Computed values

Compound	Space group	System	Functional	Remark	Result	observed
NaLi3H4	Pm-3m	Hg substituting for Na, 1 in 8	GGA-PBE	-	net μ_spin per cell 1 μ_B; maximum site-projected spin moment 0.262 μ_B	-
Ga2Al2Bi3As	Fmm2	-	r²SCAN	doubtful: it includes the strain energy of another functional's geometry	heat of formation -0.11 eV/atom	-
(111) L12 TiZn3 surface	Pm-3m	13.4 Å slab	RPBE	-	work function Φ 3.02 eV	-
Sn2GeSe6	R-3	-	HSE	-	calculated band gap 0.78 eV	-
zinc-blende BP	F-43m	S substituting for P, 1 in 16	r²SCAN	-	lattice parameter a 4.530 angstrom; avg. dopant–NN distance (4 neighbors) 1.992 angstrom; atomic volume change ΔΩ/Ω_0 -0.161 %	-
(100) WSnO4 surface	Cmmm	13.6 Å slab	RPBE	-	work function Φ 5.84 eV	-
(100) TlInBi2 surface	Pmma	4.8 Å slab	GGA-PBEsol	doubtful	density of states within about 0.2 eV of the Fermi energy 0.386 states/eV per atom	-
(0001) ilmenite NiTiO3 surface	R-3	9.2 Å slab	rigid-ion Morse (force field)	-	γ_surf 1.72 J m⁻²	-
(001) ε-FeSi-type NiSi surface	-	6.8 Å slab	r²SCAN	-	calculated band gap 0.00 eV	bulk NiSi (Pnma): band gap 0 eV (a metal, no gap)
CoPt	P2/m	(001) surface, 19.4 Å film	GGA-PBEsol	-	net magnetic moment μ 1.09 μB/atom	-
Zr2TaC2N	I4/mmm	neutral H interstitial, 30-atom cell, from the pure elements	r²SCAN	-	formation energy E_f 1.38 eV	-
K4IrO4	I4/m	(100) surface, 7.8 Å film	PW91	-	net magnetic moment μ 0.33 μB/atom	-
CoPd2Ni	P4/mmm	-	GGA-PBE	-	density of states within about 0.4 eV of the Fermi energy 1.420 states/eV per atom; spin polarisation in the vicinity of the Fermi level -74.91 %; maximum site-projected spin moment 2.068 μ_B	-
(001) FeTi2S4 surface	C2/m	15.2 Å slab	AM05	doubtful: it includes the strain energy of another functional's geometry	γ_surf 1.64 J m⁻²	-
Ti2HfCN2	I4/mmm	neutral Hf(Ti), 30 atoms/cell	GGA-PBE	-	density of states within about 0.4 eV of the Fermi energy 0.341 states/eV per atom	-
Sr3Mg3N4	P2/m	neutral v(Mg) (10-fold site), 30-atom supercell, referenced to the pure elements	r²SCAN	doubtful: it includes the strain energy of another functional's geometry	formation energy E_f 3.92 eV	-